First-principles data

| crystal | space group | case | method | remark | highest-frequency Γ mode without LO–TO splitting [cm-1] | measured |
|---|---|---|---|---|---|---|
| Na2BiInS4 | P2/m | - | SevenNet-0 (machine-learned potential) | without LO-TO splitting | 269 | - |
| monoclinic ordered Sn0.25Ge0.75S | #6 | using the SnGe3Se4 cell parameters | rVV10 | without LO-TO splitting | 304 | - |
| monoclinic Ca3IrC4 | #12 | - | r²SCAN | without LO-TO splitting | 1697 | - |
| SiSSe | Ima2 | +2% biaxial strain in the (010) plane | HSE06+D3 | without LO-TO splitting | 591 | - |
| Ag2CdGeS4 | I-42m | on the lattice of Ag2CdSnS4 | r²SCAN | without LO-TO splitting | 341 | - |
| tetragonal cadmium thioindate | #121 | applied [001]–[100] shear of +4.5% | PBEsol | without LO-TO splitting | 322 | unstrained CdIn2S4 (spinel, Fd-3m): highest zone-centre phonon = 366 cm⁻¹ (300 K, A1g, Raman) |
| HgZnSeS | Cc | +2.4% uniaxial strain along [010], other dimensions held | MACE-MPA-0 (machine-learned potential) | without LO-TO splitting | 257 | - |
| W2MoAl | P42/mmc | - | EAM (force field) | without LO-TO splitting | 326 | - |
| monoclinic ordered Si0.5Sn0.5O2 | #14 | - | r²SCAN | without LO-TO splitting | 851 | - |
| monoclinic ordered Sn0.25Si0.25Ge0.5 | #6 | - | GFN1-xTB (tight binding) | without LO-TO splitting | 369 | - |
| rhombohedral Ca2AuP | #160 | - | optB88-vdW | without LO-TO splitting | 265 | - |
| rhombohedral CaAgSeI | #166 | - | LDA | without LO-TO splitting | 244 | - |
| LaCu2BiO2S2 | P4mm | - | SevenNet-l3i5 (machine-learned potential) | without LO-TO splitting | 430 | - |
| rhombohedral MgAcGeBr | #166 | - | HSE06+D3(BJ) | without LO-TO splitting | 290 | - |
| cadmium thiogallate (CdGa2S4) | - | - | PET-OMAD-S (machine-learned potential) | without LO-TO splitting | 354 | highest zone-centre phonon = 363 cm⁻¹ (single crystal, room-temperature Raman) |
| tetragonal tantalum monophosphide | #109 | ε_biax = -1.6% in the (001) plane | MACE-MPA-0 (machine-learned potential) | without LO-TO splitting | 345 | unstrained TaP (I41md): highest zone-centre phonon = 411 cm⁻¹ (single crystal, Raman at room temperature) |